Task: estimate the PBEsol result for monoclinic Ti7MnGe4 (C2/m).
Answer: density of states within about 0.4 eV of the Fermi level 0.726 states/eV per atom, shear modulus (Hill average) 73.13 GPa, Young's modulus (Hill average) 188.4 GPa, highest zone-centre vibration of the computed cell 364.2 cm⁻¹, Poisson's ratio (Hill average) 0.288 and longitudinal speed of sound in a polycrystal 6.279 km/s

Task: estimate the GW (G0W0@r2SCAN) result for trigonal ordered Ba0.5Sr0.5Al0.5Ga1.5O4 (P3).
Answer: theoretical band gap 5.56 eV

Task: estimate the HSE06 result for orthorhombic MgCdInBi (Pmmm).
Answer: theoretical band gap 0.00 eV

Task: estimate the r2SCAN+rVV10 result for trigonal TaTi2Co9 (P-3m1) (remark: doubtful: the cell and its end members may not have kept one structure).
Answer: energy of mixing from TiCo3 and TaCo3 in the Pm-3m structure 62.39 meV/atom

Task: estimate the vdW-DF2 result for tetragonal Mg2Pt4Zn2B (I4/mmm).
Answer: energy of formation -0.55 eV/atom

Task: estimate the PET-MAD-S 1.6 (machine-learned potential) result for Ta8Pd (I4/mmm).
Answer: shear modulus (Hill average) 58.03 GPa, Young's modulus (Hill average) 155.1 GPa, elastic constant C11 215.0 GPa, elastic constant C12 127.3 GPa, elastic constant C13 133.1 GPa and elastic constant C33 208.9 GPa

Task: estimate the r2SCAN result for TiSiO4 (P2/c) (remark: doubtful).
Answer: mean electron mass 1.72 m_e

Task: estimate the r2SCAN+rVV10 result for trigonal NaAgPtCl6 (P312) (remark: doubtful).
Answer: hole mass (harmonic mean over directions) 2.013 m_e

Task: estimate the HSE06 result for Ag2ZnSnS3Se (Cm).
Answer: energy of formation -0.48 eV/atom

Task: estimate the HSE06 result for rhombohedral PtSe (R3m) (+3% (0001) biaxial strain).
Answer: volume 19.5 Å³/atom

Q: What does rev-vdW-DF2 give for tetragonal TiNbMn2 (P4/mmm)?
A: The volume is 13.6 Å³/atom.

Task: estimate the HSE06 result for Sr2Pb2Ge2Sb3As (Cm).
Answer: theoretical band gap 0.45 eV

Task: estimate the r2SCAN result for Ti3C (Immm).
Answer: energy of formation -0.53 eV/atom

Task: estimate the r2SCAN result for monoclinic Ta2VCN2 (Pm).
Answer: mean distance from the V site to its 6 nearest neighbours 2.099 Å

Task: estimate the PBEsol result for TiMo2TaSi4 (Pmm2) (+1.5% uniaxial strain along [010]).
Answer: theoretical band gap 0.00 eV

Q: What does HSE06 give for trigonal RbCdTlCl6 (P312) (with the lattice vectors of CsCdTlCl6)?
A: The mean distance to the nearest neighbour is 2.715 Å and the mean distance from the Rb site to its 6 nearest neighbours is 3.499 Å.

Task: estimate the SevenNet-l3i5 (machine-learned potential) result for hexagonal Zr2CSb (P63/mmc).
Answer: lowest optical phonon at the zone centre (negative if imaginary) 49.93 cm⁻¹

Q: What does r2SCAN give for orthorhombic VGa (Cmmm)?
A: The bulk modulus is 163 GPa.

Q: What does PET-MAD-S 1.6 (machine-learned potential) give for orthorhombic V2MoAl (Ama2)?
A: The shear modulus (Hill average) is 76.27 GPa, the Young's modulus (Hill average) is 198.4 GPa, the Poisson's ratio (Hill average) is 0.300, the longitudinal speed of sound in a polycrystal is 6.373 km/s, the transverse speed of sound in a polycrystal is 3.404 km/s and the elastic Debye temperature is 467.7 K.

Q: What does HSE06 give for cubic MgTiIrGa (F-43m)?
A: The theoretical band gap is 1.69 eV.

Task: estimate the HSE06 result for monoclinic ordered Cd0.25Zn0.75Se0.5Te0.5 (Cm) (+1.2% (001) biaxial strain).
Answer: theoretical smallest direct gap 1.450 eV, energy relative to the unstrained cell 1.876 meV/atom and mean in-plane stress, positive in tension 0.900 GPa

Q: What does r2SCAN give for C3Si7 (Imm2) (remark: without LO-TO splitting)?
A: The top optical phonon is 841 cm-1.

Task: estimate the r2SCAN result for rhombohedral CaCu4P2 (R-3m) (+1% (0001) biaxial strain).
Answer: theoretical band gap 0.00 eV

Q: What does r2SCAN give for hexagonal potassium aluminate (P63/mmc) (remark: without LO-TO splitting)?
A: The top optical phonon is 792 cm-1.

Q: What does SCAN give for AgPdP (F-43m)?
A: The density of states within about 0.2 eV of the Fermi level is 0.512 states/eV per atom and the mean Fermi velocity is 7.723 10⁵ m/s.

Q: What does PET-OMat-S (machine-learned potential) give for tetragonal ordered Mg0.5Hg0.5SnAs2 (I-4)?
A: The shear modulus (Hill average) is 21.22 GPa, the Young's modulus (Hill average) is 54.97 GPa, the highest zone-centre vibration of the computed cell is 269.1 cm⁻¹, the energy of mixing from HgSnAs2 and MgSnAs2 in the I-42d structure is 3.269 meV/atom, the Poisson's ratio (Hill average) is 0.295 and the longitudinal speed of sound in a polycrystal is 3.672 km/s.

Task: estimate the OFR2 result for cubic ScCo2Sn (Fm-3m) (external pressure of 15 GPa).
Answer: volume 13.3 Å³/atom
Experiment gives ScCo2Sn (Fm-3m) at ambient pressure a volume of 14.81 Å³/atom (diffraction).

Q: What does vdW-DF3-opt1 give for monoclinic Cs3LaSc2S6 (Cm)?
A: The energy of mixing from CsScS2 and CsLaS2 in the R3m structure is 19.07 meV/atom.

Task: estimate the LDA result for trigonal KMgBiBr6 (P312).
Answer: elastic constant C13 13.69 GPa, elastic constant C33 18.16 GPa, elastic constant C44 7.80 GPa, Poisson's ratio (Hill average) 0.347, longitudinal speed of sound in a polycrystal 2.538 km/s and transverse speed of sound in a polycrystal 1.229 km/s

Task: estimate the r2SCAN result for trigonal ordered Sr0.5Ca0.5AuGa (P-3m1) (+1.5% strain along [1-100], no Poisson relaxation).
Answer: mean distance to the nearest neighbour 2.860 Å, shortest distance from Au to its first shell of neighbours 2.652 Å and longest distance from Au to its first shell of neighbours 2.679 Å

Q: What does HSE06 give for tetragonal Ti2Al3 (P4/m) (remark: without LO-TO splitting)?
A: The top optical phonon is 349 cm-1.

Q: What does HSE06 give for orthorhombic Ti2Zn3Ga (Pmm2) (with the lattice vectors of Zr2Zn3Ga)?
A: The theoretical band gap is 0.00 eV.